First-principles data

Crystal; Symmetry; Method; Result; experimental value
Cs2SiS3; C2/m; HSE06 hybrid DFT; "high-frequency relative permittivity 3.31; optical index n 1.82; n_max − n_min 0.121; R (below Eg) 0.084; electronic polarisability 20.2 Å³ per formula unit"; -
Ag3Ge5P6; I-43m; r2SCAN meta-GGA; "high-frequency relative permittivity 15.7; ionic dielectric constant ε_ion 2.34; optical index n 3.97; n_max − n_min 0.000; R (below Eg) 0.357; electronic polarisability 55.1 Å³ per formula unit"; -
palladium vanadium sulfide (Pd3V2S8); P-3m1; HSE06 hybrid DFT; "high-frequency relative permittivity 7.46; optical index n 2.73; n_max − n_min 0.370; R (below Eg) 0.215; electronic polarisability 46.9 Å³ per formula unit"; -
MgSn2O5; Cmcm; HSE06 hybrid DFT; "high-frequency relative permittivity 3.37; optical index n 1.84; n_max − n_min 0.036; R (below Eg) 0.087; electronic polarisability 11.0 Å³ per formula unit"; -
LaRhO3; Pnma; r2SCAN meta-GGA; "high-frequency relative permittivity 9.74; ionic dielectric constant ε_ion 11.3; optical index n 3.12; n_max − n_min 0.101; R (below Eg) 0.265; electronic polarisability 11.1 Å³ per formula unit"; -
BaSrCaSeO6; F-43m; r2SCAN meta-GGA; "high-frequency relative permittivity 3.73; ionic dielectric constant ε_ion 14.9; optical index n 1.93; n_max − n_min 0.000; R (below Eg) 0.101; electronic polarisability 15.2 Å³ per formula unit"; -
SrRuTeO6; P312; r²SCAN and HSE06; "high-frequency relative permittivity 3.94; ionic dielectric constant ε_ion 6.13; optical index n 1.99; n_max − n_min 0.381; R (below Eg) 0.109; electronic polarisability 15.1 Å³ per formula unit"; -
potassium sodium indium phosphide (K2NaInP2); Ibam; HSE06 hybrid DFT; "high-frequency relative permittivity 5.74; optical index n 2.40; n_max − n_min 0.362; R (below Eg) 0.169; electronic polarisability 23.6 Å³ per formula unit"; -
LaAlIrO6; P-31c; r²SCAN and HSE06; "high-frequency relative permittivity 5.22; ionic dielectric constant ε_ion 14.9; optical index n 2.28; n_max − n_min 0.153; R (below Eg) 0.153; electronic polarisability 16.1 Å³ per formula unit"; -
MgIn2Se2S2; R-3m; HSE06 hybrid DFT; "high-frequency relative permittivity 5.62; optical index n 2.37; n_max − n_min 0.026; R (below Eg) 0.165; electronic polarisability 25.9 Å³ per formula unit"; -
Sr4GeS5; I4; HSE06 hybrid DFT; "high-frequency relative permittivity 5.04; optical index n 2.25; n_max − n_min 0.088; R (below Eg) 0.147; electronic polarisability 36.0 Å³ per formula unit"; -
MnIn2TeO8; Cmmm; HSE06 hybrid DFT; "high-frequency relative permittivity 4.90; optical index n 2.21; n_max − n_min 0.416; R (below Eg) 0.143; electronic polarisability 19.0 Å³ per formula unit"; -
Na5NbO5; C2/c; HSE06 hybrid DFT; "high-frequency relative permittivity 2.72; optical index n 1.65; n_max − n_min 0.083; R (below Eg) 0.060; electronic polarisability 13.3 Å³ per formula unit"; -
potassium cobalt formate; P6_322; HSE06 hybrid DFT; "high-frequency relative permittivity 2.27; optical index n 1.51; n_max − n_min 0.069; R (below Eg) 0.041; electronic polarisability 12.9 Å³ per formula unit"; -
cubic barium metastannate; Pm-3m; HSE06 hybrid DFT; "high-frequency relative permittivity 4.12; optical index n 2.03; n_max − n_min 0.000; R (below Eg) 0.115; electronic polarisability 8.58 Å³ per formula unit"; electronic permittivity = 3.39 (single crystal, 298 K, melt-grown, ellipsometry), refractive index = 2.07
magnesium tantalum nitride (Mg2TaN3); Cmc2_1; r2SCAN meta-GGA; "high-frequency relative permittivity 4.89; ionic dielectric constant ε_ion 4.37; optical index n 2.21; n_max − n_min 0.083; R (below Eg) 0.142; electronic polarisability 10.7 Å³ per formula unit"; -
Ni2FeSbO6; R3; r²SCAN+U and HSE06; "high-frequency relative permittivity 4.74; ionic dielectric constant ε_ion 7.83; optical index n 2.18; n_max − n_min 0.027; R (below Eg) 0.137; electronic polarisability 13.9 Å³ per formula unit"; -
BaSbF5; Pbcm; HSE06 hybrid DFT; "high-frequency relative permittivity 2.41; optical index n 1.55; n_max − n_min 0.044; R (below Eg) 0.047; electronic polarisability 9.36 Å³ per formula unit"; -
Pb6(BAs4O16)(AsO4); P-4; r2SCAN meta-GGA; "high-frequency relative permittivity 3.80; optical index n 1.95; n_max − n_min 0.009; R (below Eg) 0.103; electronic polarisability 58.6 Å³ per formula unit; maximum polar-mode LO frequency ωLO 1009 cm⁻¹"; -
SrZrTeO6; P312; r2SCAN meta-GGA; "high-frequency relative permittivity 3.41; ionic dielectric constant ε_ion 7.80; optical index n 1.85; n_max − n_min 0.233; R (below Eg) 0.089; electronic polarisability 14.2 Å³ per formula unit"; -
C4H7LiO2; P21/c; HSE06 hybrid DFT; "high-frequency relative permittivity 2.24; optical index n 1.50; n_max − n_min 0.080; R (below Eg) 0.040; electronic polarisability 8.50 Å³ per formula unit"; -
BaMgSiS4; P2_1/m; r2SCAN meta-GGA; "high-frequency relative permittivity 4.56; ionic dielectric constant ε_ion 9.84; optical index n 2.14; n_max − n_min 0.057; R (below Eg) 0.131; electronic polarisability 21.6 Å³ per formula unit"; -
BaMgVF6; P-31c; HSE06 hybrid DFT; "high-frequency relative permittivity 2.07; optical index n 1.44; n_max − n_min 0.004; R (below Eg) 0.032; electronic polarisability 8.83 Å³ per formula unit"; -
YInTeO6; P-31c; r2SCAN meta-GGA; "high-frequency relative permittivity 3.69; ionic dielectric constant ε_ion 8.55; optical index n 1.92; n_max − n_min 0.102; R (below Eg) 0.099; electronic polarisability 13.4 Å³ per formula unit"; -
Ag2W2O7; P-1; HSE06 hybrid DFT; "high-frequency relative permittivity 4.44; optical index n 2.11; n_max − n_min 0.120; R (below Eg) 0.127; electronic polarisability 19.2 Å³ per formula unit"; -
InTaF6; P1; HSE06 hybrid DFT; "high-frequency relative permittivity 2.58; optical index n 1.61; n_max − n_min 0.026; R (below Eg) 0.054; electronic polarisability 10.7 Å³ per formula unit"; -
GeSeS; P2_1/c; r²SCAN and r²SCAN+rVV10; "high-frequency relative permittivity 5.71; ionic dielectric constant ε_ion 1.65; optical index n 2.39; n_max − n_min 0.202; R (below Eg) 0.168; electronic polarisability 11.3 Å³ per formula unit"; -
scotlandite (lead sulphite); -; HSE06 hybrid DFT; "high-frequency relative permittivity 3.96; optical index n 1.99; n_max − n_min 0.038; R (below Eg) 0.110; electronic polarisability 8.74 Å³ per formula unit"; refractive index = 2.052 (at 589 nm, immersion liquids)
BaAsO3; P1; r2SCAN meta-GGA; "high-frequency relative permittivity 3.08; ionic dielectric constant ε_ion 6.61; optical index n 1.75; n_max − n_min 0.062; R (below Eg) 0.075; electronic polarisability 9.04 Å³ per formula unit"; -
germanium(IV) oxide; Cc; HSE06 hybrid DFT; "high-frequency relative permittivity 2.52; optical index n 1.59; n_max − n_min 0.008; R (below Eg) 0.051; electronic polarisability 3.88 Å³ per formula unit"; "GeO2 (P42/mnm): electronic permittivity = 4.4 (along c); GeO2 (hexagonal, P3121): size of the birefringence = 0.04; GeO2 (quartz, P3121): refractive index = 1.735"
barium hafnium titanium oxide (Ba4HfTi3O12); I4mm; HSE06 hybrid DFT; "high-frequency relative permittivity 4.82; optical index n 2.20; n_max − n_min 0.055; R (below Eg) 0.140; electronic polarisability 35.6 Å³ per formula unit"; -
CdZr4(PO4)6; R-3; r2SCAN meta-GGA; "high-frequency relative permittivity 2.94; ionic dielectric constant ε_ion 6.13; optical index n 1.71; n_max − n_min 0.001; R (below Eg) 0.069; electronic polarisability 47.5 Å³ per formula unit"; -